Calculated properties

manganese(II) oxide [R-3m], biaxially strained by -1.5% in the (0001) plane by rigid-ion Morse (force field) (remark: doubtful) -> strain energy 4.033 meV per atom, average in-plane stress (σ_xx + σ_yy)/2 (tensile > 0) -4.030 GPa
14H-silicon carbide, biaxially strained by -3% in the (10-10) plane by MACE-MPA-0 (machine-learned potential) -> mean atomic volume 10.1 Å³ per atom [experiment: unstrained SiC (P3m1): volume = 10.35 Å³/atom (diffraction)]
TiNbSr2O6 [P4/mmm], biaxially strained by +4.5% in the (100) plane by LDA -> calculated energy gap 0.00 eV
ZrHfSe4 [P-3m1], biaxially strained by +1% in the (0001) plane by PET-OMAD-S+D3(BJ) (machine-learned potential) -> mean atomic volume 22.9 Å³ per atom
GaInSc2O6 [P-6m2] by PBEsol (remark: doubtful: it includes the strain energy of another functional's geometry) -> formation enthalpy -2.60 eV/atom
FeCo4 [C2/m], +1% uniaxial strain along [100] by PET-OMat-S (machine-learned potential) -> strain energy 0.988 meV per atom, σ (uniaxial, tension positive) 2.764 GPa
CsNaPb2Br6 [P4/mmm], at 2 GPa by PET-MAD-S 1.6 (machine-learned potential) -> mean atomic volume 37.8 Å³ per atom
SnNbTe4 [P3m1] by rVV10 -> density of states within about 0.2 eV of the Fermi energy 0.872 states/eV per atom